When Ta2SnO6 in C2/c (at 20 GPa) is calculated with HSE06, the electron effective mass is 3.09 m_e.

We ran MGGAC on Na2InBiCl6 in R3 (remark: doubtful) and found that its electron effective mass is 2.07 m_e.

We ran HSE06 on NaScO2 in R-3m and found that its electron effective mass is 0.53 m_e.

When 3R-WS2 in R3m (+4.5% shear strain between [1-100] and [11-20]) is calculated with TASK (remark: doubtful), the electron effective mass is 0.61 m_e.

We ran r²SCAN+D3(BJ) on C2N2Te2Se in Pnma, #62 (under 1 GPa pressure) and found that its electron effective mass is 0.57 m_e.

We ran HSE06 on the Cs-Au-Bi compound Cs2AuBi in Cmcm, #63 and found that its electron effective mass is 0.21 m_e.

When C14H18Br2At2N2 in P-1, #2 (under 1.5 GPa pressure) is calculated with HSE06 (remark: doubtful), the electron effective mass is 4.51 m_e.

When indium aluminum gallium phosphide (In6Al3GaP10) in Pm, #6 is calculated with r2SCAN, the electron effective mass is 0.18 m_e.

We ran r²SCAN+D3(BJ) on C18H14O2Se2 in P-1, #2 (+1.5% equibiaxial strain in (010), other strain components zero) (remark: doubtful) and found that its electron effective mass is 1.25 m_e.

When 1T-platinum disulfide is calculated with r²SCAN+D3(BJ), the electron effective mass is 0.30 m_e.

We ran PBEsol on NaAgC2N2 in R-3m, #166 and found that its electron effective mass is 0.56 m_e.

We ran PBEsol on bromellite (beryllium oxide) and found that its electron effective mass is 0.59 m_e.

We ran mBEEF on C7H8N4Te in P2_1, #4 (-2% (010) biaxial strain) (remark: doubtful) and found that its electron effective mass is 5.12 m_e.

We ran PBEsol on kyanite (Al2SiO5) in P-1 (-2.4% uniaxial strain along [100]) and found that its electron effective mass is 0.41 m_e.

We ran LDA+U on magnesium hafnate in P4mm, #99 and found that its electron effective mass is 0.39 m_e.

We ran MGGAC on C51H33Cl3O4S4 in P1, #1 (under 2 GPa pressure) (remark: doubtful) and found that its electron effective mass is 4.92 m_e.

When RbKSrCr2O8 in R3m, #160 (+1.5% (0001) biaxial strain) is calculated with HSE06, the electron effective mass is 2.65 m_e.

We ran HSE06 on CdMgSeTe in Pmn2_1, #31 (in the unit cell of HgMgSeTe) and found that its electron effective mass is 0.16 m_e.

When C4H6N4O3S2 in P-1, #2 (-1.5% equibiaxial strain in (100), other strain components zero) is calculated with r²SCAN+D3(BJ) (remark: doubtful), the electron effective mass is 2.99 m_e.

When Li2CdSiS2Se2 in Cc, #9 (+0.75% (001) biaxial strain) is calculated with PBEsol, the electron effective mass is 0.22 m_e.

We ran rVV10 on C3H9ClSi in P2_1/m, #11 (under 0.5 GPa pressure) and found that its electron effective mass is 0.53 m_e.

When ordered Mg0.8Zn0.2S in R-3m, #166 is calculated with PBEsol, the electron effective mass is 0.35 m_e.

We ran PBEsol on ordered In0.5Ga0.5P in P3m1, #156 and found that its electron effective mass is 0.16 m_e. As measured, In0.5Ga0.5P (alloy, F-43m) has an electron mass of 0.092 m_e (film, optically detected cyclotron resonance).

When hafnium zirconium molybdenum oxide (HfZrMo4O16) in C2, #5 (-1% (001) biaxial strain) is calculated with vdW-DF2, the electron effective mass is 1.68 m_e.